DFT results

Calculations on a Bi atom occupying a Ca lattice site (Bi_Ca) in cesium calcium chloride (CsCaCl3) [#65] (under -1.5% of biaxial strain in the (110) plane (on the ordered crystal's own axes), 1 in 6) with r2SCAN meta-GGA yield a computed largest spacing between adjacent energy levels near the Fermi level of 2.823 eV and a computed HOMO-LUMO gap of 1.328 eV.
Calculations on a neutral O vacancy (V_O) (site 4 of 4) in HfO8Sn3 [#10] (24-atom cell) with HSE06@PBE yield a computed largest spacing between adjacent energy levels near the Fermi level of 1.592 eV and a computed HOMO-LUMO gap of 1.592 eV.
In the lab, NaYS2 (R-3m) shows a band gap of 4.01 eV (doped, band edge in photoluminescence excitation). With DFT (PBE), we obtain for sodium yttrium sulfide (NaYS2) [#166] a computed largest spacing between adjacent energy levels near the Fermi level of 2.309 eV and a computed HOMO-LUMO gap of 2.309 eV.
Calculations on a N atom occupying an O lattice site (N_O) (site 3 of 4) in zinc metasilicate (ZnSiO3) [#44] (1 in 30) with r2SCAN+D3(BJ) yield a computed largest spacing between adjacent energy levels near the Fermi level of 1.602 eV and a computed HOMO-LUMO gap of 1.573 eV.
With r2SCAN meta-GGA, we obtain for a neutral N vacancy (V_N) (site 4 of 4) in InN7Sc6 [#12] (42-atom cell) a computed largest spacing between adjacent energy levels near the Fermi level of 0.881 eV and a computed HOMO-LUMO gap of 0.000 eV.
As measured, GaInS3 (P61) has a band gap of 2.73 eV (imaging spectroscopic ellipsometry). Calculations on GaInS3 [#161] with HSE06 hybrid DFT yield a computed largest spacing between adjacent energy levels near the Fermi level of 1.113 eV and a computed HOMO-LUMO gap of 1.113 eV.
With PBE0, we obtain for neutral antisite P on the N sublattice (P_N) in B2NP [#156] (36-atom cell) a computed largest spacing between adjacent energy levels near the Fermi level of 1.889 eV and a computed HOMO-LUMO gap of 1.889 eV.
Calculations on Pb substituting for Ag in RbAgO [I4/mmm] (1 in 12) with DFT-LDA (remark: doubtful: the moment doesn't fit the electron count, so bands are partly filled on this k-mesh) yield a computed largest spacing between adjacent energy levels near the Fermi level of 1.245 eV and a computed HOMO-LUMO gap of 0.000 eV.
With PBE+D3(BJ), we obtain for a neutral Sn-on-Si antisite (site 1 of 3) in SnSi3C4 [P3m1] (32-atom cell) a computed largest spacing between adjacent energy levels near the Fermi level of 1.161 eV and a computed HOMO-LUMO gap of 1.161 eV.
With DFT (PBE), we obtain for ordered Sc0.5In0.5N [#166] a computed largest spacing between adjacent energy levels near the Fermi level of 1.911 eV and a computed HOMO-LUMO gap of 1.911 eV.
Calculations on a neutral O vacancy (V_O) (next to 1 Ga and 2 Ge) in Al2Ga2GeO8 [#12] (26-atom cell) with r2SCAN meta-GGA yield a computed largest spacing between adjacent energy levels near the Fermi level of 2.989 eV and a computed HOMO-LUMO gap of 2.989 eV.
With PBE0, we obtain for ordered Mg0.5Cd0.5Se [#156] a computed largest spacing between adjacent energy levels near the Fermi level of 2.932 eV and a computed HOMO-LUMO gap of 2.932 eV.
Calculations on the neutral O self-interstitial (O_i) in BrH2LiO [#63] (40-atom cell) with HSE06@PBE yield a computed largest spacing between adjacent energy levels near the Fermi level of 4.547 eV and a computed HOMO-LUMO gap of 4.547 eV.
With PBE0, we obtain for InLiO4Sn [#26] a computed largest spacing between adjacent energy levels near the Fermi level of 4.145 eV and a computed HOMO-LUMO gap of 4.145 eV.
With PBE0@PBE, we obtain for ordered Ga0.5Al0.5N [#8] a computed largest spacing between adjacent energy levels near the Fermi level of 4.715 eV and a computed HOMO-LUMO gap of 4.715 eV.
Measurements on TiO2 (phase not stated) find a band gap of 3.0 eV (bulk). With PBE0, we obtain for titania (TiO2) [#152] a computed largest spacing between adjacent energy levels near the Fermi level of 5.725 eV and a computed HOMO-LUMO gap of 5.725 eV.